According to G0W0 with the Bethe-Salpeter equation (from r2SCAN), cesium aluminum molybdate in P-3m1, trigonal has a calculated optical bandgap at the G0W0/BSE level of 4.46 eV, a lowest direct exciton energy (G0W0+BSE) of 4.46 eV and a calculated electron–hole binding energy counted in the optical gap E$_{opt}$ of 2.39 eV.
At the r2SCAN+rVV10 level, CsTlF2 in C2/c shows a G of 10 GPa and a Young's modulus (Y) of 26 GPa.
According to r²SCAN, BeV$_{2}$B$_{2}$ in P4/mbm, tetragonal has a B$_{0}$ of 245 GPa.
According to r²SCAN, silver niobate in Cmcm, orthorhombic has a net magnetization of 0.00 μB per atom.
According to PBE0, K2TlCl3 in Cmmm has a cell volume per atom of 28.1 A^3/atom.
Experiment gives SnTl4Te3 (I4/mcm) a density of 8.53 g/cm³ (tetragonal, directly measured). According to r2SCAN+rVV10, SnTl$_{4}$Te$_{3}$ in I4/mcm, tetragonal has a density of 8.63 g/cc, a decomposition energy (negative if stable) of 0 meV/atom and a cohesive energy of 2.88 eV/atom.
As measured, RbAuC2N2 (C2/c) has a volume of 22.07 Å³/atom (diffraction). At the r²SCAN level, RbAuC$_{2}$N$_{2}$ in R-3m, rhombohedral shows a cell volume per atom of 26.6 A^3/atom.
At the r²SCAN level, CdTe2 in Pa-3 shows a density of 6.47 g/cc, a decomposition energy (negative if stable) of 65 meV/atom and a cohesive energy of 2.18 eV/atom.
According to r2SCAN+rVV10, Ir$_{2}$BiSbS$_{2}$ in P2$_{1}$, monoclinic has a G of 91 GPa and a Young's modulus (Y) of 226 GPa.
At the GGA-PBE level, xenotime-type scandium arsenate shows a G of 67 GPa and a Young's modulus (Y) of 173 GPa.
At the GGA-PBE level, CrNa$_{2}$S$_{2}$ in Cmc2$_{1}$, orthorhombic shows a net magnetization of 0.00 μB per atom.
At the HSE level, MoBeZn$_{2}$N$_{4}$ in Pmn2$_{1}$, orthorhombic shows a cell volume per atom of 10.9 A^3/atom.